{"formula": "Mg5HgS4Se2", "sg": "P3m1", "xc": "DFT (r2SCAN)", "calculated band gap [eV]": 1.65}
{"formula": "nickeline (NiAs)", "sg": "P63/mmc", "case": "-1.5% biaxial strain in the (10-10) plane", "xc": "DFT (r2SCAN)", "remark": "without LO-TO splitting", "top optical phonon [cm-1]": 303}
{"formula": "Cr2Fe2PtNi3 intermetallic", "sg": "I4mm, #107", "xc": "DFT (LDA)", "net moment [μB/atom]": 0.72}
{"formula": "RuAl2", "sg": "I4/mmm", "case": "-1% uniaxial strain along [110]", "xc": "DFT (r2SCAN)", "reflectance at 589 nm [%]": 43.34, "refractive index at 589 nm": 4.659, "extinction coefficient at 589 nm": 0.932, "refractive index at 193 nm": 2.299, "extinction coefficient at 193 nm": 2.449}
{"formula": "As2SSe2", "sg": "C2/m, #12", "xc": "PET-OMAD-S+D3(BJ) (machine-learned potential)", "bulk modulus [GPa]": 47}
{"formula": "ScMn2Zn4 intermetallic", "sg": "I4/mmm, #139", "xc": "DFT-PBEsol", "remark": "not the ground state", "energy of formation [eV/atom]": -0.10}
{"formula": "Ga5Al3Se7S", "sg": "P3m1", "case": "at 1 GPa", "xc": "MACE-MPA-0+D3(BJ) (machine-learned potential)", "volume [Å³/atom]": 23.8}
{"formula": "BiAg2SbO4", "sg": "C2, #5", "xc": "evGW0@PBEsol", "calculated smallest direct gap [eV]": 2.073}
{"formula": "Fe6Pt5Ni intermetallic", "sg": "Immm, #71", "case": "under biaxial strain of -1% in the (100) plane", "xc": "DFT-PBEsol", "lattice constant a [Å]": 3.788, "lattice constant b [Å]": 7.343, "lattice constant c [Å]": 11.13, "density [g/cm³]": 14.69, "mean distance to the nearest neighbour [Å]": 2.568, "shortest distance from Pt to its first shell of neighbours [Å]": 2.542}
{"formula": "nickel selenide (Ni2Se3)", "sg": "R-3m, #166", "case": "lattice parameters set to Pd2Se3 values", "xc": "DFT (LDA)", "density of states within about 0.2 eV of the Fermi level [states/eV per atom]": 0.699}
{"formula": "C10Br8N2", "sg": "P21/c, #14", "case": "at 3 gigapascals", "xc": "DD-RSH-CAM", "calculated band gap [eV]": 4.13}
{"formula": "WFeIr6 intermetallic", "sg": "P4/mmm, #123", "xc": "DFT (r2SCAN)", "volume [Å³/atom]": 14.2}
{"formula": "Cu2Cs3Cl3IBr", "sg": "I-4m2, #119", "xc": "DFT (r2SCAN)", "hole mass (harmonic mean over directions) [m_e]": 0.933}
{"formula": "C7H7NO2Se4", "sg": "P21/c, #14", "xc": "PBEsol+D3(BJ)", "hole mass (harmonic mean over directions) [m_e]": 2.558}
{"formula": "ruthenium iridium oxide (RuIrO4)", "sg": "Pmn21, #31", "case": "under biaxial strain of +2.4% in the (001) plane", "xc": "SevenNet-0 (machine-learned potential)", "energy relative to the unstrained cell [meV/atom]": 8.298, "mean in-plane stress, positive in tension [GPa]": 5.290}
{"formula": "BeCdHgTe3", "sg": "P3m1", "xc": "DFT-PBEsol", "elastic constant C13 [GPa]": 31.38, "elastic constant C33 [GPa]": 88.40, "elastic constant C44 [GPa]": 15.98, "Poisson's ratio (Hill average)": 0.331, "longitudinal speed of sound in a polycrystal [km/s]": 3.252, "transverse speed of sound in a polycrystal [km/s]": 1.633}
{"formula": "molybdenum tin carbide (Mo2SnC)", "sg": "R3m, #160", "xc": "vdW-DF3-opt2", "remark": "doubtful: it includes the strain energy of another functional's geometry", "energy of formation [eV/atom]": 0.00}
{"formula": "Pb3STeSe", "sg": "C2/m, #12", "case": "under biaxial strain of -1.2% in the (100) plane", "xc": "hybrid DFT (HSE06)", "lattice constant a [Å]": 23.06, "lattice constant b [Å]": 4.345, "lattice constant c [Å]": 7.535, "density [g/cm³]": 8.008, "mean distance to the nearest neighbour [Å]": 3.060, "shortest distance from Pb to its first shell of neighbours [Å]": 2.984}
{"formula": "VNO2F6", "sg": "Cmmm", "xc": "r²SCAN+D3(BJ)", "energy of formation [eV/atom]": -1.99}
{"formula": "Ga3InAsSb3", "sg": "Amm2, #38", "xc": "r²SCAN+D3(BJ)", "remark": "doubtful: the gap is so narrow that the bands may be inverted", "mean electron mass [m_e]": 0.02}
{"formula": "rubidium copper gold oxide (Rb4CuAu3O8)", "sg": "Cm, #8", "xc": "DFT-PBEsol", "remark": "doubtful", "hole mass (harmonic mean over directions) [m_e]": 2.105}
{"formula": "Lu6TeO12", "sg": "R-3, #148", "xc": "HLE16", "calculated band gap [eV]": 3.14}
{"formula": "Ag3Sn intermetallic", "sg": "P63/mmc, #194", "xc": "DFT-PBEsol", "energy of formation [eV/atom]": -0.04, "measured": "Ag3Sn (Pmmn): formation enthalpy = -18.8 kJ/mol (extrapolated from measurements at 327 to 427 K, at 298 K, by electromotive force measurements)"}
{"formula": "rhombohedral Cr2Se3", "case": "under biaxial strain of -3% in the (0001) plane", "xc": "SevenNet-l3i5 (machine-learned potential)", "energy relative to the unstrained cell [meV/atom]": 12.22, "mean in-plane stress, positive in tension [GPa]": -3.233}